[HISS] tetragonal SrHfO3 (I4/mcm), +4.5% biaxial strain in the (100) plane: theoretical minimum vertical band gap = 5.952 eV [measured: SrHfO3 (Pnma): band gap = 6.1 eV (film, spectroscopic ellipsometry)]
[PET-MAD-S 1.6 (machine-learned potential)] GaPtLaAg2 (I4mm, No. 107): shear modulus (VRH average) = 28.84 GPa, Young's modulus E in the Hill approximation = 78.50 GPa, second-order elastic constant C11 = 122.4 GPa, second-order elastic constant C12 = 85.42 GPa, second-order elastic constant C13 = 75.57 GPa, second-order elastic constant C33 = 129.2 GPa
[r²SCAN] Ir4TiHf3 (Imm2, No. 44), -0.5% (100) biaxial strain: volume per atom = 16.6 Å³/atom
[r²SCAN] Pb2Si3 (R-3m, No. 166), with the lattice vectors of Sn2Si3: theoretical VBM–CBM gap = 0.00 eV
[GAM] Al2CuAg (I-4m2, No. 119) (remark: without LO-TO splitting): ω_max(Γ) = 328 cm⁻¹
[TASK] GaBP2 (P3m1, No. 156): theoretical minimum vertical band gap = 1.678 eV
[LDA] PtIrLa (Imma, No. 74): volume per atom = 18.6 Å³/atom
[PBEsol] AuPd2RhMg4 (R-3m, No. 166), ε_[0001] = -1%, uniaxial: near-Fermi-level density of states (DOS, window half-width ≈ 0.2 eV) = 0.422 states/eV per atom, strain energy per atom = 0.857 meV atom⁻¹, σ_uniaxial (tensile > 0) = -1.783 GPa
[PET-MAD-S 1.6 (machine-learned potential)] Mo2ZrHfSi2 (I4mm, No. 107): second-order elastic constant C44 = 92.22 GPa, isotropic Poisson ratio (VRH) = 0.328
[HSE06] HfYB4 (P6/mmm, No. 191), (1,1) superlattice: volume per atom = 10.8 Å³/atom
[LDA] SnHgAg2STe3 (Cm, No. 8): softest optical mode frequency at q = 0 (negative if unstable) = 24.45 cm⁻¹
[HSE12+SOC] Al2CuTi3 (Pm, No. 6): near-Fermi-level density of states (DOS, window half-width ≈ 0.2 eV) = 0.315 states/eV per atom
[BLYP] GaNi2Mo (P4/mmm, No. 123): E_f = -0.09 eV/atom
[HSE06] BaPdLi2 (R-3m): E_f = -0.28 eV/atom
[r²SCAN] W4NbSc (F-43m, No. 216), with the lattice vectors of ScZrW4: near-Fermi-level density of states (DOS, window half-width ≈ 0.2 eV) = 0.359 states/eV per atom, polarization-averaged intraband plasma energy = 4.322 eV, ρ × λ (directional average) = 17.65 10⁻¹⁶ Ω m²
[LDA] TlLiNa2I4 (Cmmm, No. 65): total (electronic + ionic) dielectric constant = 11.9